Cr2HfCN2 [I4/mmm] by PET-OMat-S (machine-learned potential) (remark: not the ground state) → energy of formation -0.6 eV/atom
CsCl-type AgSc by SCAN → volume 20 Å³/atom; vs measured: volume = 19.86 Å³/atom (diffraction)
wurtzite AlSb [P63mc] by MACE-MPA-0+D3(BJ) (machine-learned potential) → bulk modulus 59 GPa; vs measured: AlSb (zincblende, F-43m): bulk modulus = 57 GPa (EDXD)
chalcopyrite BeSiN₂, uniaxial strain ∥ [001]: -1.2% by GGA-PBE → lowest optical phonon at the zone centre (negative if imaginary) 439.2 cm⁻¹, mean electronic relative permittivity 4.572, long-wavelength refractive index (mean over directions) 2.138, birefringence (extraordinary less ordinary index) 0.007
cubic LaAlO₃ [Pm3̄m], uniaxially strained by +3% along [110], zero transverse strain by r²SCAN → mean electron mass 0.56 m_e
4H-SiC, (112̄0) plane strained biaxially by -1.6% by PBE+rVV10L → hole mass (harmonic mean over directions) 0.590 m_e; vs measured: unstrained SiC (4H, P63mc): hole mass = 1 m_e (density-of-states)
NbW2MoSe8 [Pmm2], -1.5% biaxial strain in the (010) plane by PBE+D3(BJ) → volume 20 Å³/atom
cubic TiSrO₃, (001) plane strained biaxially by +2% by r²SCAN → energy relative to the unstrained cell 10.67 meV/atom, mean in-plane stress, positive in tension 7.169 GPa
Al₂NiTi [I4/mmm] by DFT-LDA (remark: doubtful: it includes the strain energy of another functional's geometry) → energy of formation -0.3 eV/atom
FeCoF₄ [Cmmm] by PBEsol+U → net moment 0.2 μB/atom
LaPt5 [P6/mmm], +1.8% shear strain between [1-100] and [11-20] by GGA-PBE → energy relative to the unstrained cell 1.191 meV/atom, shear stress 1.125 GPa
Al2NP [P3m1] by PBE+D3 (remark: doubtful: it includes the strain energy of another functional's geometry) → energy of formation -0.8 eV/atom
Au5Sn [R32] by r²SCAN (remark: doubtful: the k-mesh, or the interpolation on it, may be too coarse) → lattice constant a 5.117 Å, lattice constant c 14.63 Å, density 16.57 g/cm³, mean distance to the nearest neighbour 2.930 Å, shortest distance from Sn to its first shell of neighbours 2.955 Å, longest distance from Sn to its first shell of neighbours 2.982 Å; vs measured: a = 5.092, c = 14.333 Å (diffraction), density = 16300 kg/m³ (ζ')
ordered Sc₀.₂₅Ga₀.₅Al₀.₂₅N [P4̄2m] by SevenNet-l3i5 (machine-learned potential) → lowest optical phonon at the zone centre (negative if imaginary) 171.6 cm⁻¹
MoTaS₂Se₂ [P6̄m2], (0001) plane strained biaxially by -1.2% by PBE+D3(BJ) → strain normal to the (0001) plane 0.336 %
Mg4HgO5 [Immm] by SevenNet-l3i5+D3(BJ) (machine-learned potential) → bulk modulus 156 GPa